{"formula": "ZnAs", "sg": "Pbca", "case": "temperature: 300", "xc": "HSE06", "lattice thermal conductivity along c at 300 K by the Boltzmann equation in HSE06 [W/(m K)]": 3.38, "measured": "thermal conductivity 2 W/(m K) (295 K, total conductivity measured at 2-400 K)"}